Calculations on VTi$_{2}$Si$_{3}$C$_{6}$ (space group P3m1) with r2SCAN+rVV10 yield a volume of 11.4 Å^3/atom.

With PBEsol+D3(BJ), we obtain for InSb (indium(III) antimonide) (space group R$\bar{3}$m) a calculated band gap E$_{g}$ of 0.00 eV. In experiments on InSb (F-43m), the band gap is 0.16 eV.

With r2SCAN meta-GGA, we obtain for Ag$_{2}$Li$_{2}$TiS$_{4}$ (space group I$\bar{4}$2m) (uniaxial strain ∥ [001]: +1%) a median photon energy of the optical transitions of 4.545 eV, a total energy per atom referenced to zero strain of 0.146 meV atom⁻¹ and a uniaxial tensile stress (negative in compression) of 0.287 GPa.

Calculations on HfPd$_{2}$In (space group P4/mmm) with AM05 yield a volume of 17.3 Å^3/atom.

Calculations on Ta$_{15}$Co (space group Cmmm) with r2SCAN meta-GGA yield a density of electronic states g(E) within roughly 0.4 eV on either side of the Fermi level of 1.105 states/eV per atom.

With HSE06 hybrid DFT, we obtain for CsRbPtH$_{4}$ (space group I$\bar{4}$m2) (uniaxial strain ∥ [100]: +2%) a calculated minimum direct energy gap of 3.689 eV, a total energy per atom referenced to zero strain of 0.330 meV atom⁻¹ and a uniaxial tensile stress (negative in compression) of 0.231 GPa.

Calculations on PdNi7Si8 (space group Cm) (+2% biaxial strain in the (010) plane) with GFN1-xTB (tight binding) (remark: doubtful: it relaxed to a cell whose proportions differ from the given one's by over 8%) yield a volume of 14.3 Å^3/atom.

Calculations on CoIrGe2 (space group P21) with MACE-MPA-0 (machine-learned potential) (remark: without LO-TO splitting) yield a highest-frequency Γ mode without LO–TO splitting of 275 cm^-1.